Simulation summary

PET-MAD-S 1.6 (machine-learned potential) predicts that Zn2Mg2La (I4/mmm) (remark: doubtful: the cell is unstable against strain in DFT) has a Voigt–Reuss–Hill shear modulus of 17.43 GPa, a VRH Young's modulus of 47.28 GPa, a C11 of 63.92 GPa, a C12 of 58.21 GPa, a C13 of 42.42 GPa and a C33 of 79.26 GPa.

When CdF2 (Fm-3m) is measured, the shear modulus is 33 GPa, the C11 is 184 GPa (cubic), the C12 is 66.7 GPa and the C44 is 21.8 GPa (cubic). LDA gives fluorite CdF2 (Fm-3m) a Voigt–Reuss–Hill shear modulus of 36.61 GPa, a VRH Young's modulus of 100.3 GPa, a C11 of 204.7 GPa, a C12 of 90.53 GPa and a C44 of 26.98 GPa.

EAM (force field) predicts that Al3PtTi2 (P3m1) (remark: doubtful: it relaxed to a cell whose proportions differ from the given one's by over 8%) has a Voigt–Reuss–Hill shear modulus of 33.05 GPa, a VRH Young's modulus of 89.13 GPa, a C11 of 170.6 GPa, a C12 of 88.74 GPa, a C13 of 63.26 GPa and a C33 of 127.9 GPa.

PET-OMat-S (machine-learned potential) gives InNbTa (I4mm) a Voigt–Reuss–Hill shear modulus of 62.05 GPa, a VRH Young's modulus of 161.6 GPa, a C11 of 200.9 GPa, a C12 of 147.2 GPa, a C13 of 93.96 GPa and a C33 of 172.1 GPa.